DFT results

formula & symmetry & case & lab value & functional & remark & result \\
\hline
rhombohedral Al1 Ga2 In4 P7 & R3m & Hg_In (site 3 of 4), site fraction 1/12 & - & HSE & doubtful & computed largest eigenvalue gap in the neighborhood of the Fermi level 1.226 eV \\
orthorhombic Mg2 O4 Pd1 & Cmmm & Ir_Pd, site fraction 1/4 & - & OFR2 & doubtful & computed largest eigenvalue gap in the neighborhood of the Fermi level 0.616 eV \\
monoclinic S6 Sb3 Sc1 & P2₁/m & La_Sc, site fraction 1/4 & - & DD-PBE0 & - & computed largest eigenvalue gap in the neighborhood of the Fermi level 1.331 eV; computed energy separation between the highest filled and lowest empty states 1.331 eV \\
hexagonal Cu1 Gd1 O2 & P6₃/mmc & Eu_Gd, site fraction 1/8 & - & r²SCAN & - & computed largest eigenvalue gap in the neighborhood of the Fermi level 2.251 eV; computed energy separation between the highest filled and lowest empty states 0.309 eV \\
stibnite antimony sulfide & - & - & band gap 1.78 eV (direct) & DD-RSH-CAM & - & computed largest eigenvalue gap in the neighborhood of the Fermi level 1.832 eV; computed energy separation between the highest filled and lowest empty states 1.832 eV \\
α-SnS & Pnma & - & band gap 1.05 eV (alpha-SnS, orthorhombic Pnma) & HSE & - & computed largest eigenvalue gap in the neighborhood of the Fermi level 1.348 eV; computed energy separation between the highest filled and lowest empty states 1.348 eV \\
orthorhombic Al3 As1 P1 Sb1 & C222₁ & V_Sb×, 24-atom host supercell & - & HSE & - & computed largest eigenvalue gap in the neighborhood of the Fermi level 0.294 eV; computed energy separation between the highest filled and lowest empty states 0.000 eV \\
orthorhombic Br1 Cl1 Pb1 & Pnma & Bi_Pb, site fraction 1/8 & - & HSE & - & computed largest eigenvalue gap in the neighborhood of the Fermi level 2.202 eV; computed energy separation between the highest filled and lowest empty states 1.569 eV; net spin magnetic moment per cell 1 Bohr magnetons; largest atomic spin magnetic moment 0.444 Bohr magnetons \\